Simulation summary

When Sn2GeCl8 (#14) is calculated with hybrid DFT (HSE06), the calculated band gap E_g is 2.42 eV.

We ran HSEsol on CuNiZn2Si (copper nickel zinc silicide) (#10) and found that its calculated band gap E_g is 0.00 eV.

We ran DFT (r2SCAN) on the (010) face of HfVO4 (hafnium vanadium oxide) (#13) (t_film = 15.3 Å) and found that its calculated band gap E_g is 0.16 eV.

When the (101) surface of Ti5Sb3 (I4/mcm) (12.0 Å film) is calculated with hybrid DFT (HSE06), the calculated band gap E_g is 0.00 eV.

We ran SOGGA on the (100) face of AgInGeO4 (#82) (t_film = 10.8 Å) and found that its calculated band gap E_g is 0.89 eV.

We ran hybrid DFT (HSE06) on Ba2AlSnAs (barium aluminum tin arsenide) (#11) and found that its calculated band gap E_g is 0.47 eV.

We ran HISS on the (110) face of Cu2SnSSe2 (#36) (t_film = 17.6 Å) and found that its calculated band gap E_g is 1.20 eV.

We ran BEEF-vdW on Y4ZnGa3 (Imm2) and found that its calculated band gap E_g is 0.00 eV.

We ran DFT (PBEsol) on Co3Al2B2 (cobalt aluminum boride) (#65) and found that its calculated band gap E_g is 0.00 eV.

We ran HISS on the (11-20) face of intermetallic Sc2Pd3Sn2 (#160) (t_film = 4.5 Å) and found that its calculated band gap E_g is 0.00 eV.

We ran DFT (PBEsol) on the (100) face of Cu2AlBS4 (#82) (t_film = 12.7 Å) (remark: doubtful: the cells may differ in a second way, such as a distortion that only some of them made, so their differences needn't come from the stated change) and found that its calculated band gap E_g is 0.95 eV.

Measurements on bulk BiRhO3 (Pnma) find a band gap of 1.3 eV (powder, diffuse reflectance). When the (001) face of BiRhO3 (bismuth rhodium oxide) (#62) (t_film = 8.0 Å) is calculated with DFT (PBEsol) (remark: doubtful: the gap is so narrow that the bands may be crossed or inverted), the calculated band gap E_g is 0.10 eV.

When Hf3ZrSe4H8 (#160) is calculated with r²SCAN0, the calculated band gap E_g is 1.78 eV.

When the (11-20) surface of NaBeP (P63/mmc) (7.3 Å film) is calculated with hybrid DFT (HSE06), the calculated band gap E_g is 2.48 eV.

We ran HSE12s on a 2D form of MnPSe4 (#12) (1 ML) and found that its calculated band gap E_g is 0.00 eV.

When the (100) face of Mg3S2Se (#71) (t_film = 9.3 Å) is calculated with hybrid DFT (HSE06), the calculated band gap E_g is 2.16 eV.